Calculated properties

formula & space group & case & functional & remark & result & measured \\
\hline
CuAu-ordered GaP$_{0.5}$As$_{0.5}$ & - & +0.8% biaxial strain in the (001) plane & MACE-MPA-0 (machine-learned potential) & - & volume per atom 22 A^3/atom & - \\
TiAl3 & C2/m & - & DFT (PBEsol) & - & volume per atom 16 A^3/atom & - \\
Pd$_2$CrNiO$_4$ & P2/m, monoclinic & - & SevenNet-0 (machine-learned potential) & - & incompressibility 112 GPa & - \\
CoPt$_2$Ni$_2$Si$_4$ & P3m1, trigonal & +1% uniaxial strain along [0001] & DFT-LDA & - & average DOS within approximately ±0.2 eV of the Fermi level 0.486 states/eV per atom; E$_{strained}$ − E$_{unstrained}$ 0.830 meV atom⁻¹; σ (uniaxial, tension positive) 1.951 GPa & - \\
willemite-II Si3N4 & I-43d & +1% uniaxial strain along [111] & DFT (r2SCAN) & - & computed minimum direct band gap 4.838 eV & unstrained Si3N4 (γ, spinel, Fd-3m): band gap = 5.05 eV (direct) \\
trigonal Se & P3121 & - & DFT-LDA & doubtful: it relaxed to a cell whose proportions differ from the given one's by over 8% & incompressibility 39 GPa & bulk modulus = 8.3 GPa (298 K) \\
Co$_2$ZrO$_4$ & P4$_1$, tetragonal & - & PBE+U & - & magnetic moment per atom 0.0 μB per atom & - \\
rutile germanium oxide & P4$_2$/mnm, tetragonal & at 3 GPa & HSE06@PBE & - & computed energy band gap 3.6 eV & GeO2 (rutile, P42/mnm) at ambient pressure: band gap = 4.6 eV \\
Ag$_6$InBi & Pmm2, orthorhombic & - & PET-MAD-S 1.6 (machine-learned potential) & - & incompressibility 74 GPa & - \\
Si$_2$CGe & Cm, monoclinic & +3% uniaxial strain along [100] & DFT (PBE) & - & unit-cell parameter a 11.28 Å; b-axis lattice constant 3.109 Å; lattice constant c 11.18 Å; ρ$_{calc}$ 3.863 g/cm^3; average nearest-neighbour interatomic distance 2.085 Å; d$_{min}$(Si–first shell) 1.902 Å & - \\
RuAg & Cmmm, orthorhombic & - & DFT (r2SCAN) & - & average DOS within approximately ±0.2 eV of the Fermi level 0.685 states/eV per atom; mean Fermi speed 6.268 10⁵ m/s; spin polarization around the Fermi energy -3.99 %; largest atomic spin magnetic moment 1.338 Bohr magnetons & - \\
2H-tungsten(IV) selenide & P6$_3$/mmc, hexagonal & -0.75% biaxial strain in the (0001) plane & HSE06@PBE & - & computed minimum direct band gap 2.291 eV & unstrained WSe2 (P63/mmc): smallest direct gap = 1.62 eV (300 K, piezoreflectance) \\
ordered TaAs$_{0.5}$P$_{0.5}$ & Imm2, orthorhombic & -1% biaxial strain in the (001) plane & DFT (r2SCAN) & - & unit-cell parameter a 3.331 Å; b-axis lattice constant 3.368 Å; lattice constant c 11.69 Å; ρ$_{calc}$ 11.85 g/cm^3; average nearest-neighbour interatomic distance 2.541 Å; d$_{min}$(As–first shell) 2.587 Å & - \\
HfGeTi$_2$O$_8$ & P2, monoclinic & - & DFT (PBE) & - & enthalpy of formation -2.8 eV atom⁻¹ & - \\
Ni$_2$InSb & Pmm2, orthorhombic & at 4 GPa & DFT (PBEsol) & - & volume per atom 16 A^3/atom & - \\
MoAs2 & I4/mmm & - & r²SCAN+rVV10 & - & volume per atom 16 A^3/atom & MoAs2 (C2): volume = 16.77 Å³/atom (diffraction) \\